We ran PET-OMat-S+D3(BJ) (machine-learned potential) on CuCrO2 (C2/m) (remark: doubtful) and found that its volume is 11.2 Å³/atom. In experiments on CuCrO2 (R-3m), the volume is 10.91 Å³/atom (diffraction).

We ran DFT-LDA on monoclinic AlBN₂ (C2/m, No. 12) (external pressure of 1.5 GPa) and found that its computed minimum direct band gap is 3.019 eV.

We ran PET-MAD-S 1.6 (machine-learned potential) on Mg2HgSeTe2 (I-4m2) (+3.6% biaxial strain in the (001) plane) and found that its strain energy per atom is 8.990 meV atom⁻¹ and its average in-plane normal stress (+ tensile, − compressive) is 1.291 GPa.

When Sn2S2SeTe (P3m1) is calculated with r²SCAN+rVV10, the density of electronic states g(E) within roughly 0.2 eV on either side of the Fermi level is 0.243 states/eV per atom.

We ran PW91 on cubic STO (external pressure of 3 GPa) and found that its effective mass of electrons is 0.54 m_e. Experiment gives SrTiO3 (Pm-3m) an electron mass of 1.8 mₑ (roughly, a density-of-states mass, at light doping, below 9 K, from the electronic specific heat, on Nb-doped single crystals).

We ran DFT (PBE) on tetragonal AuAsO₂ (P4mm, No. 99) (remark: doubtful) and found that its c-axis lattice parameter is 4.585 Å.

We ran CHGNet 0.3.0 (machine-learned potential) on orthorhombic Ti₂VWSi₈ (C222, No. 21) (biaxially strained by -3% in the (001) plane) and found that its strain energy per atom is 18.69 meV atom⁻¹ and its average in-plane normal stress (+ tensile, − compressive) is -7.878 GPa.

We ran DFT (PBEsol) on Hf3Ti3C4 (P3m1) and found that its volume is 13.6 Å³/atom.

When W2Mo2S7Se (Pm) is calculated with PBE+D3(BJ), the volume is 17.7 Å³/atom.

When NaCl-type gallium nitride is calculated with PBE+D3, the formation energy is -0.12 eV per atom. When GaN (P63mc) is measured, the formation enthalpy is -130 kJ/mol (a quantity whose measured values have been debated).

When orthorhombic V₃CrO₈ (Cmmm, No. 65) (biaxially strained by +0.5% in the (001) plane) is calculated with DFT (PBEsol), the first-shell Cr bond distance (max.) is 1.925 Å and the strain component in the direction normal to (001) is -0.401 %.

When tetragonal Cd₂SSe (P4/nmm, No. 129) is calculated with DFT-LDA, the density of electronic states g(E) within roughly 0.2 eV on either side of the Fermi level is 0.220 states/eV per atom.